formula	symmetry	case	method	remark	result	observed
BaSc2ZrO6	P4/mmm	-	DFT-r2SCAN	-	volume 13 Å³ per atom	-
ordered W0.5Mo0.5Se2	P-6m2	-	GFN1-xTB (tight binding)	doubtful: it relaxed to a cell whose proportions differ from the given one's by over 8%	lowest optical phonon at the zone centre (negative if imaginary) 20.26 cm⁻¹	-
rock-salt ZrN	Fm-3m	-	DFT-PBEsol	-	density of states within about 0.2 eV of the Fermi level 0.328 states/eV per atom; mean Fermi velocity 10.31 10⁵ m/s; shear modulus (Hill average) 160.2 GPa; Young's modulus (Hill average) 401.2 GPa; elastic constant C11 589.3 GPa; elastic constant C12 110.5 GPa	shear modulus = 157 GPa (cubic rocksalt), Young's modulus = 495 GPa (fcc), C11 = 471 GPa (rock salt), C12 = 88 GPa (rock salt)
Mg10Al3Tl	Cm	-	DFT-PBEsol	-	density of states within about 0.4 eV of the Fermi level 0.380 states/eV per atom	-
TaNb2Sb3	Cm	-	PET-OMat-S+D3(BJ) (machine-learned potential)	-	volume 21 Å³ per atom	-
ecandrewsite (zinc metatitanate)	-	uniaxially strained by +2.4% along [11-20]	PET-MAD-S 1.6 (machine-learned potential)	-	energy relative to the unstrained cell 3.807 meV/atom; uniaxial stress, positive in tension 4.925 GPa	-
Ga2AlN3	P3m1	-	MACE-MPA-0+D3(BJ) (machine-learned potential)	-	elastic constant C44 88.72 GPa	-
WC-type molybdenum mononitride	-	-	PET-OMat-S (machine-learned potential)	-	energy of formation -0.4 eV per atom	MoN (phase not stated): formation enthalpy = -17 kcal/mol, or -0.369 eV/atom
IrNiGe2	Pmn2_1	-	DFT-PBE	-	calculated band gap 0.0 eV	-
Mn6AuGaC2	P4/mmm	(100) plane strained biaxially by +1%, remaining dimensions unchanged	PW91	-	density of states at the Fermi level 0.646 states/eV per atom; spin polarisation near the Fermi level -27.98 %; largest spin moment on one atom 3.150 μB	-
PdCo4	I4/mmm	-	DFT-PBEsol	-	resistivity times mean free path, ρλ (in the basal plane) 4.960 10⁻¹⁶ Ω m²; resistivity times mean free path, ρλ (along c) 10.08 10⁻¹⁶ Ω m²	-
Li4Mg	C2/m	-3% (001) biaxial strain	rev-vdW-DF2	-	density of states within about 0.2 eV of the Fermi level 0.466 states/eV per atom; energy relative to the unstrained cell 4.692 meV/atom; mean in-plane stress, positive in tension -0.988 GPa	-
GaB3N2Sb2	Pmm2	-	rVV10	-	density of states within about 0.2 eV of the Fermi level 0.113 states/eV per atom	-
ordered TiGe0.5Si0.5	C222	-	DFT-r2SCAN	-	density of states within about 0.2 eV of the Fermi level 0.348 states/eV per atom; mean Fermi velocity 3.786 10⁵ m/s	-
Li4AgF5	I4/mmm	-	SevenNet-l3i5 (machine-learned potential)	without LO-TO splitting	top optical phonon 531 cm⁻¹	-
sphalerite zinc telluride	-	-	DFT-HSE06	-	calculated band gap 2.0 eV	band gap = 2.26 eV